- monoclinic Al$_3$As$_2$PO$_{12}$ (C2): HSEsol computed band gap E$_g$ 5.94 eV
- tetragonal CuCo$_3$ (P4/mmm): WC DOS within ~0.2 eV of E$_F$ 1.091 states/eV per atom, average v$_F$ 2.868 10⁵ m/s, electron spin polarization in an energy window around E$_F$ -70.39 %, largest on-site spin moment 1.617 Bohr magnetons
- monoclinic K$_2$S$_2$O$_4$ClF (Pm), -3% strain applied along the [100] axis: LDA (remark: doubtful: it relaxed to a cell whose proportions differ from the given one's by over 8%) conduction-band effective mass 0.28 mₑ
- hexagonal BN (P-6m2): PBE0@PBE computed band gap E$_g$ 6.42 eV; vs experiment: optical gap = 6.04 eV (deep-UV cryogenic micro-photoluminescence of the exciton)
- ZnO, -2% strain applied along the [1-100] axis: LDA hole effective mass (harmonic mean over directions) 0.453 mₑ, strain energy per atom 1.673 meV per atom, uniaxial tensile stress (negative in compression) -2.346 GPa; vs experiment: unstrained ZnO (wurtzite, P63mc): hole mass = 0.59 m_e
- rhombohedral ordered Hf$_{0.5}$Ti$_{0.5}$C (R-3m): PBE unit-cell edge length a 3.188 Å, cell length c 15.54 Å, D$_{calc}$ 9.123 g/cm^3, mean nearest-neighbour distance 2.232 Å
- orthorhombic W$_3$VS$_8$ (Pmm2): PBE+D3(BJ) DOS within ~0.4 eV of E$_F$ 0.235 states/eV per atom
- monoclinic ordered GeS$_{0.125}$Se$_{0.875}$ (Pm): rev-vdW-DF2 distance from germanium to the closest atom in its first coordination shell 2.442 Å, largest Ge–ligand distance in the first coordination shell 2.607 Å
- cubic CsKMoF$_6$ (F-43m), +1.6% strain applied along the [111] axis: LDA DOS within ~0.2 eV of E$_F$ 0.814 states/eV per atom, electron spin polarization in an energy window around E$_F$ 100 %, largest on-site spin moment 1.601 Bohr magnetons, strain energy per atom 0.101 meV per atom, uniaxial tensile stress (negative in compression) 0.298 GPa
- Sn3Se2Te (Immm), on the lattice of Pb3Se2Te: PBE mean nearest-neighbour distance 3.112 Å, average nearest-neighbor distance at the 6-coordinate Sn site 3.165 Å
- ScInSi2O7 (C2): LDA conduction-band effective mass 0.54 mₑ
- orthorhombic TaWCr$_2$P$_4$ (Amm2), at 6 GPa: r2SCAN DOS within ~0.2 eV of E$_F$ 0.372 states/eV per atom
- orthorhombic ordered InSe$_{0.5}$S$_{0.5}$ (Pmn2$_1$): LDA computed direct band gap 1.300 eV
- triclinic Mg$_5$Zn$_3$Se$_6$Te$_2$ (P1), ordering with P1 symmetry, 54% of pairs unlike: PET-MAD-S 1.6+D3(BJ) (machine-learned potential) total energy with respect to the P1 configuration with 58% unlike-atom pairs 14.56 meV per atom
- monoclinic Mg$_2$CdZnS$_4$ (Pm): HSE06@PBE computed direct band gap 3.138 eV
- trigonal MgGeN$_2$ (P3m1), (0001) in-plane biaxial strain of +2%: RPBE lowest ω$_{opt}$(Γ) (< 0 if imaginary) 161.7 1/cm
- TaNbN2 (P-6m2): PBE heat of formation -1.36 eV atom⁻¹
- polar orthorhombic ZrO$_2$, (001) plane strained biaxially by -3%, remaining dimensions unchanged: rigid-ion Morse (force field) strain energy per atom 50.22 meV per atom, average in-plane stress (tensile positive) -25.27 GPa
- orthorhombic Ba$_2$TiSnO$_6$ (Amm2): HSEsol computed band gap E$_g$ 3.79 eV
- HfMoN2 (P-6m2): PET-OMat-S (machine-learned potential) (remark: without LO-TO splitting) ω$_{max}$(Γ) 578 1/cm
- orthorhombic Sc$_2$AlN$_3$ (Immm), (001) in-plane biaxial strain of +0.5%: r2SCAN (remark: doubtful) conduction-band effective mass 0.34 mₑ
- hexagonal WNb$_2$CN$_2$ (P-6m2): MACE-MPA-0 (machine-learned potential) incompressibility 300 GPa
- tetragonal CaH$_2$GeO$_4$ (I-42d), at 6 GPa: r2SCAN unit-cell edge length a 6.983 Å, cell length c 6.356 Å, D$_{calc}$ 3.830 g/cm^3, mean nearest-neighbour distance 1.415 Å, average nearest-neighbor distance at the 8-coordinate Ca site 2.450 Å
- Y3Sc2In3N8 (Cm), +3% biaxial strain in the (010) plane: r2SCAN (remark: doubtful) strain energy per atom 26.44 meV per atom